Computed values

[r2SCAN+rVV10] KSrCl3 in R-3: bulk modulus = 20 GPa
[r2SCAN+U] Nb2Ti3Ni3Li4O16 in Cm: bulk modulus = 137 GPa
[r2SCAN+rVV10] hexagonal dilithium peroxide: bulk modulus = 84 GPa [experiment: bulk modulus = 94.77 GPa (powder, synchrotron XRD in a diamond anvil cell to 57 GPa)]
[r2SCAN meta-GGA] CrW7 in Im-3m: bulk modulus = 306 GPa
[r2SCAN meta-GGA] Co5TiSc4 in P4/mmm: bulk modulus = 111 GPa
[r2SCAN meta-GGA] Mn3Na2O7 in P-1: bulk modulus = 84 GPa
[r2SCAN meta-GGA] In2Zn2O5 in R3m: bulk modulus = 154 GPa
[GGA-PBEsol] YNiBC in P4/nmm: bulk modulus = 173 GPa
[r2SCAN+rVV10] InCd2LiTe4 in I-42m: bulk modulus = 34 GPa
[r2SCAN meta-GGA] Ti3Mn2Rh in P4/mmm: bulk modulus = 161 GPa
[r2SCAN meta-GGA] AlCuGeS4 in I-4: bulk modulus = 51 GPa
[r2SCAN meta-GGA] Ga2Se3 (digallium triselenide) in R-3c: bulk modulus = 75 GPa [experiment: Ga2Se3 (Cc): bulk modulus = 51 GPa (powder, high-pressure X-ray diffraction)]
[r2SCAN+rVV10] PtCdSeO6 in P-31c: bulk modulus = 149 GPa
[r2SCAN+rVV10] ordered MgTe0.25Se0.75 in R3m: bulk modulus = 47 GPa
[r2SCAN meta-GGA] AgZn2GaS4 in Pmn21: bulk modulus = 73 GPa
[r2SCAN meta-GGA] IrNiLaO6 in P312: bulk modulus = 155 GPa
[r2SCAN+rVV10] Zr3NbSe8 in R-3m: bulk modulus = 33 GPa
[r2SCAN meta-GGA] Cs2SO4 in Pnma: bulk modulus = 27 GPa [experiment: bulk modulus = 28.4 GPa]
[r2SCAN+U] V4O5F7 in P1: bulk modulus = 34 GPa
[r2SCAN meta-GGA] Ga5MnV in Cmmm: bulk modulus = 109 GPa
[r2SCAN meta-GGA] ordered Hf0.5Ti0.5O2 in P2/c: bulk modulus = 167 GPa [experiment: Hf0.5Ti0.5O2 (columbite-type (alpha-PbO2), disordered cations, Pbcn): bulk modulus = 147 GPa (ceramic, 300 K, high-pressure x-ray diffraction)]
[r2SCAN meta-GGA] In2Bi in P63/mmc: bulk modulus = 41 GPa
[r2SCAN meta-GGA] FeTi4Sb2 in I4/mcm: bulk modulus = 93 GPa
[r2SCAN+rVV10] ErCsSe2 in R-3m: bulk modulus = 42 GPa